{"formula": "Ba2Co2Zn", "sg": "R-3m", "xc": "DFT (LDA)", "calculated energy band gap [eV]": 0.00}
{"formula": "PtCoO2", "sg": "R-3m", "case": "-1.2% biaxial strain in the (0001) plane", "lab value": "unstrained PtCoO2 (delafossite, R-3m): a = 2.82, c = 17.8 Å", "xc": "DFT-r2SCAN", "unit-cell edge length a [angstrom]": 2.789, "lattice parameter c [angstrom]": 17.88, "density [g/cm³]": 11.83, "average nearest-neighbor distance [angstrom]": 1.914, "shortest Co nearest-neighbour distance [angstrom]": 1.885, "d_max from Co to its first coordination shell [angstrom]": 1.885}
{"formula": "RuCo2Ag", "sg": "P3m1", "case": "at 6 GPa", "xc": "DFT-PBEsol", "N(E) within ~0.2 eV of EF [states/eV per atom]": 0.887, "mean Fermi speed [10⁵ m/s]": 3.307, "near-EF spin polarization [%]": -3.81, "largest single-site spin moment (m_max) [Bohr magnetons]": 1.696}
{"formula": "Ga2PSb", "sg": "R3m", "xc": "HISS", "calculated energy band gap [eV]": 0.62}
{"formula": "Ti4CN3", "sg": "Amm2", "xc": "SevenNet-l3i5 (machine-learned potential)", "remark": "without LO-TO splitting", "highest phonon wavenumber at q = 0 (without LO–TO splitting) [1/cm]": 672}
{"formula": "Pd2Ni3In3", "sg": "P-62m", "xc": "PET-OMat-S (machine-learned potential)", "lowest optical phonon frequency at Γ (imaginary shown as negative) [1/cm]": 58.42}
{"formula": "ZrAuCuSn", "sg": "Pmmm", "xc": "DFT-PBEsol", "formation energy from the elements [eV atom⁻¹]": -0.36}
{"formula": "Sb2SO6", "sg": "C2/c", "xc": "DFT-r2SCAN", "lowest optical phonon frequency at Γ (imaginary shown as negative) [1/cm]": 44.54, "average ε∞": 3.888, "n∞ (orientational average)": 1.972}
{"formula": "Na2BaSrAs2", "sg": "P-4m2", "xc": "PBEsol+D3", "calculated energy band gap [eV]": 0.85}
{"formula": "ZnPbSb2", "sg": "I-42d", "xc": "r²SCAN+rVV10", "volume per atom [Å3/atom]": 32.4}
{"formula": "wurtzite BP", "sg": "P63mc", "case": "-2.4% uniaxial strain along [0001]", "lab value": "unstrained BP (F-43m): volume 11.68 Å³/atom (diffraction)", "xc": "GFN1-xTB (tight binding)", "volume per atom [Å3/atom]": 11.8}
{"formula": "BaSr3Mg2SbAs3", "sg": "Cm", "xc": "DFT-r2SCAN", "remark": "doubtful", "low-frequency dielectric constant": 14.7}
{"formula": "Li2ZnSi", "sg": "F-43m", "lab value": "Li2ZnSi (P-3m1): volume 16.06 Å³/atom (diffraction)", "xc": "SCAN", "volume per atom [Å3/atom]": 13.4}
{"formula": "Ru2AgCu3", "sg": "Amm2", "case": "at 3 GPa", "xc": "DFT-PBEsol", "volume per atom [Å3/atom]": 13.0}
{"formula": "VCuAl", "sg": "I4mm", "case": "fixed TaCuAl cell", "xc": "DFT-HSE06", "N(E) within ~0.2 eV of EF [states/eV per atom]": 0.426, "mean Fermi speed [10⁵ m/s]": 4.326}
{"formula": "Sr2SnI6", "sg": "C2/m", "xc": "DFT (LDA)", "volume per atom [Å3/atom]": 40.2}
{"formula": "Al4GeO8", "sg": "C2/m", "case": "-2% axial strain in the [100] direction", "xc": "DFT-r2SCAN", "lowest optical phonon frequency at Γ (imaginary shown as negative) [1/cm]": 174.7, "average ε∞": 3.037, "n∞ (orientational average)": 1.743}
{"formula": "WTaNb2C2", "sg": "P3m1", "xc": "DFT-PBEsol", "N(E) within ~0.2 eV of EF [states/eV per atom]": 0.353, "G_Hill [GPa]": 133.7, "modulus of elasticity (Hill average) [GPa]": 343.3, "elastic stiffness constant C11 [GPa]": 480.0, "elastic stiffness constant C12 [GPa]": 155.3, "elastic stiffness constant C13 [GPa]": 156.7}
{"formula": "GeHf3C3Sn", "sg": "Amm2", "xc": "PET-OMat-S (machine-learned potential)", "remark": "without LO-TO splitting", "highest phonon wavenumber at q = 0 (without LO–TO splitting) [1/cm]": 583}
{"formula": "CuBi2MnO6", "sg": "C2/m", "xc": "PET-OMat-S (machine-learned potential)", "remark": "not the ground state", "lowest optical phonon frequency at Γ (imaginary shown as negative) [1/cm]": -52.20}
{"formula": "Re3S2SeTe3", "sg": "Cm", "case": "at 6 GPa", "xc": "r²SCAN+rVV10", "N(E) within ~0.2 eV of EF [states/eV per atom]": 0.421}
{"formula": "BaCaF2", "sg": "R-3m", "xc": "DFT-PBEsol", "G_Hill [GPa]": 17.51, "modulus of elasticity (Hill average) [GPa]": 45.97, "elastic stiffness constant C11 [GPa]": 65.19, "elastic stiffness constant C12 [GPa]": 29.52, "elastic stiffness constant C13 [GPa]": 27.35, "elastic stiffness constant C33 [GPa]": 69.72}
{"formula": "Zn3S2Te", "sg": "I-4m2", "case": "-1% uniaxial strain along [001]", "xc": "DFT-r2SCAN", "unit-cell edge length a [angstrom]": 4.014, "lattice parameter c [angstrom]": 16.58, "density [g/cm³]": 4.822, "average nearest-neighbor distance [angstrom]": 2.404, "shortest Te nearest-neighbour distance [angstrom]": 2.587, "d_max from Te to its first coordination shell [angstrom]": 2.587}
{"formula": "RbAuSeTe2", "sg": "C2/c", "xc": "DFT-r2SCAN", "calculated energy band gap [eV]": 0.79}
{"formula": "TaSnS3Te", "sg": "P3m1", "xc": "DFT (LDA)", "volume per atom [Å3/atom]": 21.2}
{"formula": "ZrTaSe3Te", "sg": "P3m1", "case": "at 4 GPa", "xc": "optB88-vdW", "N(E) within ~0.2 eV of EF [states/eV per atom]": 0.748}
{"formula": "Na2LiAs", "sg": "P63/mmc", "xc": "WC", "remark": "doubtful: it includes the strain energy of another functional's geometry", "formation energy from the elements [eV atom⁻¹]": -0.51}
{"formula": "InGa3Sb4", "sg": "Pm", "xc": "DFT-HSE06", "electron effective mass m* [m₀]": 0.03}
{"formula": "Ba2Lu2O5", "sg": "P4/mmm", "case": "(001) biaxial strain, ε = -3%", "xc": "DFT-r2SCAN", "out-of-plane strain normal to (001) [%]": 3.106}
{"formula": "Mn4Fe2Si3Ge3", "sg": "Imm2", "xc": "DFT-PBEsol", "calculated energy band gap [eV]": 0.00}
{"formula": "PbSn4SeTe4", "sg": "I4mm", "xc": "DFT-PBEsol", "lowest optical phonon frequency at Γ (imaginary shown as negative) [1/cm]": -55.51}
{"formula": "CoPtSi4", "sg": "P4/mmm", "xc": "DFT-r2SCAN", "phonon-induced electrical resistivity parallel to the basal plane at 300 K [uOhm cm]": 12.86, "c-axis electron-phonon resistivity at 300 K [uOhm cm]": 18.78, "electron-phonon mass enhancement parameter λ": 0.353, "electronic MFP λe (T = 300 K) [nm]": 12.52}